Task: estimate the DFT-PBEsol result for LaKF4 in P4/mmm, #123.
Answer: bulk elastic modulus 58 GPa

Q: What does DFT (r2SCAN) give for MgHg2S3 in Cc?
A: The bulk elastic modulus is 59 GPa.

Task: estimate the MACE-MPA-0 (machine-learned potential) result for Mg2Cd3Se4Te in Imm2, #44.
Answer: bulk elastic modulus 40 GPa

Task: estimate the MACE-MPA-0 (machine-learned potential) result for GeBi3O7 in C2221, #20.
Answer: bulk elastic modulus 117 GPa

Q: What does MACE-MPA-0 (machine-learned potential) give for L12 TiAl3 in Pm-3m, #221?
A: The bulk elastic modulus is 115 GPa.
In the lab, TiAl3 (I4/mmm) shows a bulk modulus of 97 GPa (ultrasonic pulse echo).

Q: What does hybrid DFT (HSE06) give for Ba2Mo2PO5 in P4/mmm, #123?
A: The bulk elastic modulus is 174 GPa.

Task: estimate the Stillinger-Weber (force field) result for Zn2SeTe in P3m1, #156.
Answer: bulk elastic modulus 76 GPa

Q: What does DFT-PBEsol give for LuRhH6 in R-3m?
A: The bulk elastic modulus is 90 GPa.

Task: estimate the EAM (force field) result for Fe2Au6Ag in C2/m, #12.
Answer: bulk elastic modulus 173 GPa

Q: What does PET-MAD-S 1.6 (machine-learned potential) give for CsLiGeF6 in P312, #149?
A: The bulk elastic modulus is 29 GPa.

Task: estimate the DFT (r2SCAN) result for GaAlAsSb in Pmc21, #26.
Answer: bulk elastic modulus 63 GPa

Q: What does PET-MAD-S 1.6 (machine-learned potential) give for Cu2HgGeSe3Te in Aem2, #39?
A: The bulk elastic modulus is 56 GPa.

Q: What does DFT (r2SCAN) give for SrMoTeO6 in P312, #149 (in the SrMnTeO6 lattice)?
A: The bulk elastic modulus is 141 GPa.

Task: estimate the DFT (r2SCAN) result for LiBa2RuO6 in I4/mmm, #139 (in the LiSr2RuO6 lattice).
Answer: bulk elastic modulus 148 GPa

Task: estimate the PET-OMat-S (machine-learned potential) result for MoNb2AlC3 in R3m, #160.
Answer: bulk elastic modulus 222 GPa

Task: estimate the PET-OMat-S (machine-learned potential) result for PtNi6Au in P4/mmm, #123.
Answer: bulk elastic modulus 198 GPa

Q: What does DFT (r2SCAN) give for Sn in Pm-3m?
A: The bulk elastic modulus is 53 GPa.
When Sn (β, I41/amd) is measured, the bulk modulus is 55.081 GPa (isothermal).

Task: estimate the DFT (r2SCAN) result for Mo2Pd2GeSi in Pmc21, #26.
Answer: bulk elastic modulus 216 GPa

Task: estimate the r2SCAN+D3(BJ) result for HfPt2S6 in P-31m.
Answer: bulk elastic modulus 39 GPa

Task: estimate the PET-OMat-S (machine-learned potential) result for CaPdP in Pmc21, #26.
Answer: bulk elastic modulus 79 GPa

Q: What does SevenNet-0 (machine-learned potential) give for Ag2HgSiSe4 in Pmn21?
A: The bulk elastic modulus is 43 GPa.

Q: What does PET-OMat-S (machine-learned potential) give for PtNi2Cu2Al5 in P4mm?
A: The bulk elastic modulus is 142 GPa.

Task: estimate the vdW-DF2 result for TiS2 in P63/mmc, #194.
Answer: bulk elastic modulus 38 GPa
When TiS2 (P-3m1) is measured, the bulk modulus is 45.9 GPa (by x-ray diffraction under pressure).

Q: What does MACE-MPA-0 (machine-learned potential) give for Fe2Co2Ni5 in C2/m, #12?
A: The bulk elastic modulus is 191 GPa.